Simulation summary

According to DFT-PBE, orthorhombic ordered Hf0.75Zr0.25O2 [Pmm2, #25] has a formation energy per atom of -3.5 eV atom⁻¹.
According to DFT (LDA), PbCdI4 [R-3m] has a wavenumber of the lowest-lying optical phonon at the Brillouin zone centre (negative if imaginary) of 16.09 cm-1.
At the DFT-r2SCAN level, orthorhombic TiHfSiGe [Pmm2, #25] (remark: doubtful: it includes the strain energy of another functional's geometry) shows a formation energy per atom of -0.5 eV atom⁻¹.
According to SevenNet-0 (machine-learned potential), monoclinic Lu2GeSiO7 [Pm, #6] has a bulk elastic modulus of 105 GPa.
According to BLYP, TiMoAl2 [P4/mmm] has a formation energy per atom of -0.2 eV atom⁻¹.
According to DFT-PBEsol, orthorhombic TiSiO4 (titanium orthosilicate) [Cmmm, #65] (-1.5% equibiaxial strain in (010)) has a longest Ti bond length in the first coordination shell of 1.995 Å and an out-of-plane strain normal to (010) of 0.304 %.
According to DFT-PBEsol, LiVF4 [I41/a] (spins alternating (001) planes) has a cell volume per atom of 10 Å³ per atom.
At the DFT-PBE level, cubic MnN (manganese mononitride) [Fm-3m, #225] (remark: not the ground state) shows a DOS within ~0.2 eV of EF of 0.658 states/eV per atom, a Fermi-surface average of vF of 4.985 10⁵ m/s, a spin polarization near EF of -2.97 %, a largest local spin magnetic moment μ_spin of 2.770 μ_B and an E − EWZ of -0.66 meV/atom. When MnN (theta-MnN, tetragonally distorted NaCl type, I4/mmm) is measured, the ordered moment is 3.3 μB (for Mn, 300 K, neutron powder diffraction).
At the MACE-MPA-0 (machine-learned potential) level, orthorhombic TaSi [Cmmm, #65] (remark: without LO-TO splitting) shows a highest phonon wavenumber at q = 0 (without LO–TO splitting) of 320 cm-1.
According to optB88-vdW, YGaO3 [R32] (R32 order with 57% unlike pairs) has a computed energy gap of 2.6 eV.
According to DFT-PBE, hexagonal SnCs4PI3 [P-6m2, #187] has a cell parameter a of 11.10 Å, a lattice parameter c of 4.943 Å, a density of 3.341 g cm⁻³ and an avg. NN distance rNN of 3.494 Å.
At the HSE06@PBE level, trigonal ZrHf2S5Se [P3m1, #156] shows a computed minimum direct band gap of 2.182 eV.
At the DFT-PBE level, monoclinic Hg2Pb3Te5 [C2/m, #12] (+2.4% (100) biaxial strain, out-of-plane dimension fixed) shows a DOS within ~0.2 eV of EF of 0.264 states/eV per atom.
At the DFT-r2SCAN level, CuAu-ordered GaAs0.5P0.5 [P-4m2, #115] shows a cell parameter a of 3.929 Å, a lattice parameter c of 5.559 Å, a density of 4.747 g cm⁻³ and an avg. NN distance rNN of 2.393 Å.
At the MACE-MPA-0 (machine-learned potential) level, TiTaCN [P4/mmm] shows a bulk elastic modulus of 309 GPa.
According to DFT-r2SCAN, monoclinic Ge4ScBi3Te10 [Pm, #6] (-0.75% equibiaxial strain in (001)) has a cell volume per atom of 32 Å³ per atom.
At the DFT-PBE level, monoclinic Nb2Ta2AsP3 [C2, #5] (-2% strain applied along the [010] axis) shows a computed energy gap of 0.0 eV.
According to revPBE+D3(BJ), tetragonal HgLi2I4 [I-4, #82] has a directionally averaged hole effective mass (harmonic mean) of 0.639 m_0, a GH of 5.56 GPa, a Young's modulus (Voigt–Reuss–Hill average) of 15.09 GPa, a single-crystal elastic constant C11 of 21.85 GPa and a single-crystal elastic constant C12 of 16.26 GPa.
According to PET-MAD-S 1.6 (machine-learned potential), a sheet of WMo3S8 (+4.5% uniaxial strain along a shortest lattice vector, other dimensions held) has a ΔE vs. the undeformed cell of 23.83 meV/atom and a uniaxial stress (tension positive) of 5.465 N/m.
According to MACE-MPA-0 (machine-learned potential), hexagonal SbNbBi2I2 [P-6m2, #187] (remark: doubtful: it includes the strain energy of another functional's geometry) has a formation energy per atom of 0.1 eV atom⁻¹.
At the DFT (LDA) level, rhombohedral ordered Zr0.2Ti0.8N [R-3m, #166] shows a DOS within ~0.2 eV of EF of 0.393 states/eV per atom.
At the PET-OMat-S (machine-learned potential) level, Ti2PN [P4/mmm] shows a single-crystal elastic constant C44 of 64.45 GPa, a Poisson's ratio (Hill) of 0.282, an isotropic aggregate VP of 8.153 km/s, a S-wave velocity of the polycrystalline material of 4.489 km/s and an elastic Debye temperature θD of 638.0 K.
According to DFT (LDA), trigonal NbSiC2 [P3m1, #156] (at a pressure of 8 GPa) (remark: doubtful: the average over energy may be far from the value at the Fermi level itself, and can even change the other way) has a DOS within ~0.4 eV of EF of 0.263 states/eV per atom.
According to PBE+U, tetragonal CoNa5SO2 [P4/mmm, #123] has a largest local spin magnetic moment μ_spin of 1.925 μ_B.
At the r2SCAN+SOC level, L12 YPt3 [Pm-3m] shows a DOS within ~0.2 eV of EF of 0.663 states/eV per atom, a Fermi-surface average of vF of 4.011 10⁵ m/s, a GH of 78.59 GPa, a Young's modulus (Voigt–Reuss–Hill average) of 206.8 GPa, a single-crystal elastic constant C11 of 265.5 GPa and a single-crystal elastic constant C12 of 147.4 GPa.
At the PW91+SOC level, δ-tungsten mononitride shows a DOS within ~0.2 eV of EF of 0.551 states/eV per atom and a Fermi-surface average of vF of 6.388 10⁵ m/s.
At the rev-vdW-DF2 level, fcc iridium shows a bulk elastic modulus of 366 GPa. Experiment gives it a bulk modulus of 364 GPa.
According to revPBE, an isolated sheet of Ge4NH4Br (remark: doubtful) has an electron affinity χ of 3.1 eV.
According to DFT-r2SCAN, hexagonal nickel monoantimonide has a computed energy gap of 0.0 eV.
At the DFT-r2SCAN level, hexagonal Pd3Pt3GeSi2 [P-62m, #189] (+3.6% (0001) biaxial strain, out-of-plane dimension fixed) shows a DOS within ~0.2 eV of EF of 0.192 states/eV per atom, a ΔE vs. the undeformed cell of 48.58 meV/atom and an average in-plane stress (σxx + σyy)/2 (tensile > 0) of 13.00 GPa.
According to GFN1-xTB (tight binding), 2H-carborundum [P63mc, #186] (from an initial WZ structure) has a ΔE (vs. R3m phase) of 25.82 meV/atom.
According to DFT (LDA), trigonal tellurium [P3121, #152] (+2% equibiaxial strain in (0001)) (remark: without LO-TO splitting) has a highest phonon wavenumber at q = 0 (without LO–TO splitting) of 127 cm-1. In the lab, unstrained Te (crystalline tellurium, P3121) shows a highest zone-centre phonon of 142 cm⁻¹ (Raman scattering).